Calculated properties

PET-OMAD-S (machine-learned potential) run on Ga₂Al₂P₃As [P3m1, #156], cell parameters taken from Ga₂Al₂P₃Sb (remark: without LO-TO splitting) finished: highest-frequency Γ mode without LO–TO splitting = 405 1/cm
HSE06 run on CoSb2-type IrN₂, [010] axis strained uniaxially by +1.2% (remark: without LO-TO splitting) finished: highest-frequency Γ mode without LO–TO splitting = 965 1/cm
r2SCAN run on Cs2LiInCl6 [P-3m1] (remark: without LO-TO splitting) finished: highest-frequency Γ mode without LO–TO splitting = 342 1/cm; vs experimental value: Cs2LiInCl6 (R-3m): highest zone-centre phonon 321 cm⁻¹ (powder, Raman)
PET-OMAD-S (machine-learned potential) run on Ca₃Sn₂Cu₂As₄ [P3̄m1, #164] (remark: without LO-TO splitting) finished: highest-frequency Γ mode without LO–TO splitting = 236 1/cm
PET-MAD-S 1.6 (machine-learned potential) run on Cu2CdPbS2Se2 [Fmm2] (remark: without LO-TO splitting) finished: highest-frequency Γ mode without LO–TO splitting = 275 1/cm
HSE06 run on HgZn₄STe₄ [I4̄, #82] (remark: without LO-TO splitting) finished: highest-frequency Γ mode without LO–TO splitting = 274 1/cm
PBEsol run on CaGeO₃ perovskite [Pnma, #62], [001] axis strained uniaxially by +0.5% (remark: without LO-TO splitting) finished: highest-frequency Γ mode without LO–TO splitting = 749 1/cm
PBEsol run on Ga₄P₃As [P3m1, #156], +1% (112̄0) biaxial strain (remark: without LO-TO splitting) finished: highest-frequency Γ mode without LO–TO splitting = 366 1/cm
r2SCAN run on 211 MAX phase Ta₂AlC, under biaxial strain of +2.4% in the (101̄0) plane, other dimensions fixed (remark: without LO-TO splitting) finished: highest-frequency Γ mode without LO–TO splitting = 651 1/cm
MACE-MPA-0 (machine-learned potential) run on MnPt₅ [Cmmm, #65] (remark: without LO-TO splitting) finished: highest-frequency Γ mode without LO–TO splitting = 199 1/cm
WC run on β-HgS [F-43m], +3% biaxial strain in the (001) plane, other dimensions held (remark: doubtful: the pseudopotential, basis or grid may have caused an error; without LO-TO splitting) finished: highest-frequency Γ mode without LO–TO splitting = 187 1/cm; vs experimental value: HgS (F-43m): highest zone-centre phonon 177 cm⁻¹ (film, optical spectra)
PBEsol run on Y₂C electride [R3̄m, #166] (remark: without LO-TO splitting) finished: highest-frequency Γ mode without LO–TO splitting = 396 1/cm
LDA run on PtPdAl2 [Fm-3m] (remark: without LO-TO splitting) finished: highest-frequency Γ mode without LO–TO splitting = 309 1/cm
PBEsol run on Sc₂Zn [I4/mmm, #139] (remark: without LO-TO splitting) finished: highest-frequency Γ mode without LO–TO splitting = 187 1/cm
PBEsol run on CuInAl₃GaO₈ [R3m, #160] (remark: without LO-TO splitting) finished: highest-frequency Γ mode without LO–TO splitting = 750 1/cm
r2SCAN run on MgMn2Au3 [P4/mmm] (remark: not the ground state; without LO-TO splitting) finished: highest-frequency Γ mode without LO–TO splitting = 241 1/cm
r2SCAN run on Zn2STe [P3m1], +2% uniaxial strain along [11-20] (remark: without LO-TO splitting) finished: highest-frequency Γ mode without LO–TO splitting = 325 1/cm
PET-OMat-S+D3(BJ) (machine-learned potential) run on Hg₅S₄Te [I4̄, #82] (remark: without LO-TO splitting) finished: highest-frequency Γ mode without LO–TO splitting = 269 1/cm
r2SCAN run on Al₂In₃Ga₃N₈ [P3m1, #156] (remark: without LO-TO splitting) finished: highest-frequency Γ mode without LO–TO splitting = 815 1/cm
PBEsol run on CaCrMnP₂ [I4̄m2, #119], -1.5% (100) biaxial strain (remark: without LO-TO splitting) finished: highest-frequency Γ mode without LO–TO splitting = 427 1/cm
PET-MAD-S 1.6 (machine-learned potential) run on InAl₃P₃Bi [P3m1, #156], pressure: 3 GPa (remark: without LO-TO splitting) finished: highest-frequency Γ mode without LO–TO splitting = 464 1/cm
MACE-MPA-0 (machine-learned potential) run on MnPd2Ga [Fm-3m] (remark: without LO-TO splitting) finished: highest-frequency Γ mode without LO–TO splitting = 187 1/cm
HSE06 run on Pd₃CuSn₂ [P4/mmm, #123] (remark: without LO-TO splitting) finished: highest-frequency Γ mode without LO–TO splitting = 170 1/cm
PBEsol run on 8H-SiC (remark: without LO-TO splitting) finished: highest-frequency Γ mode without LO–TO splitting = 943 1/cm; vs experimental value: SiC (3C (zinc blende), F-43m): highest zone-centre phonon 797.5 cm⁻¹ (292 K, FTIR reflectance)